Calculated properties

formula & space group & system & method & remark & calculated VBM–CBM gap [eV] & measured \\
\hline
SrCo2In2 & I4/mmm & on the lattice of SrIr2In2 & DFT-PBEsol & - & 0.00 & - \\
C2 Si1 V1 & R3m, #160 & - & DFT-r2SCAN & - & 0.00 & - \\
Al1 B2 N3 & Cmc2$_{1}$, #36 & (001) plane strained biaxially by +2% & DFT-HSE06 & - & 5.63 & - \\
As1 Cu1 Y1 & P-6m2, #187 & - & DFT-HSE06 & - & 0.00 & - \\
Br6 Ca1 Th1 & C2/m, #12 & - & DD-r2SCANH+SOC & - & 6.22 & - \\
Ga5In3N8 & P3m1 & - & DD-RSH-CAM & - & 1.63 & - \\
PdSi & P4/nmm & - & DFT-r2SCAN & - & 0.00 & PdSi (B31, Pnma): band gap = 0 eV (a metal, no gap) \\
Hf1 Ir2 Sc2 & P-3m1, #164 & +2.25% [11-20] uniaxial strain & rev-vdW-DF2 & - & 0.00 & - \\
Ga1 Mg2 N4 P1 & Pmn2$_{1}$, #31 & - & DFT-PBEsol & - & 2.54 & - \\
O6 Sr1 W2 & C2/m, #12 & - & DFT-HSE06 & - & 2.57 & - \\
Al1 As4 Ga2 In1 & Amm2, #38 & - & SCAN & - & 0.67 & - \\
CsHF & C2/m & at 4.5 GPa & DFT-PBEsol & - & 5.59 & - \\
Mg1 O6 Zn5 & P-3m1, #164 & +0.5% [0001] uniaxial strain & DFT-HSE06 & - & 3.10 & - \\
Ca1 P1 Pt1 & P-6m2, #187 & - & HSE12s & - & 0.00 & - \\
BeZn2S3 & Imm2 & - & DFT-r2SCAN & - & 3.52 & - \\
montroydite (HgO) & Pnma, #62 & shear strain of +3.38% between the [100] and [001] directions & vdW-DF-cx & doubtful: it relaxed to a cell whose proportions differ from the given one's by over 8% & 0.36 & unstrained HgO (montroydite, Pnma): band gap = 1.9 eV \\
ZrSnS2Te2 & P3m1 & -0.75% uniaxial strain along [11-20] & HSE06+D3(BJ) & - & 0.00 & - \\
ordered Hf$_{0.5}$Zr$_{0.5}$O$_{2}$ & I-4m2, #119 & pressurized to 2.5 GPa & DD-r2SCANH & - & 6.71 & - \\
ZnGeN2 & R3m & - & DFT-r2SCAN & - & 0.00 & ZnGeN2 (Pna21): band gap = 3.2 eV (powder, diffuse reflectance at room temperature) \\
Fe1 Ni3 & I4/mmm, #139 & - & DFT-PBEsol & - & 0.00 & - \\
MgRhCuGa & F-43m & on the lattice of MgRhPdGa & DFT-HSE06 & - & 0.00 & - \\
As2 Ga5 N3 & R3m, #160 & - & HISS & - & 0.00 & - \\
SnGeO4 & I-4m2 & -0.8% biaxial strain in the (001) plane & r2SCANh & - & 2.95 & - \\
Nb1 S2 Se2 Sn1 & P-6m2, #187 & pressurized to 1.5 GPa & LDA+SOC & - & 0.00 & - \\
As1 Bi2 Sb5 Ti4 & Amm2, #38 & (010) plane strained biaxially by -1.2% & DFT-HSE06 & - & 0.00 & - \\
As1 Hf1 Y1 & P4/nmm, #129 & - & WC+SOC & - & 0.00 & - \\
hexagonal CdS & - & -1% [0001] uniaxial strain & DFT-PBEsol & - & 1.12 & unstrained CdS (P63mc): band gap = 2.4 eV (bulk) \\
Mo3 Ta1 Zr1 & Fmm2, #42 & - & DFT-HSE06 & - & 0.00 & - \\
Mg1 Pb1 Sn2 Te4 & P2/m, #10 & +4.5% biaxial strain in (001), no Poisson relaxation & DFT-HSE06 & - & 0.44 & - \\
Ir1 Nb3 Ru2 & P4/mmm, #123 & - & DFT-HSE06 & - & 0.00 & - \\
Mg3SSe2 & Immm & - & HISS & - & 3.40 & - \\
CoNi3Mn4 & Im-3m & - & DFT-PBEsol & - & 0.00 & - \\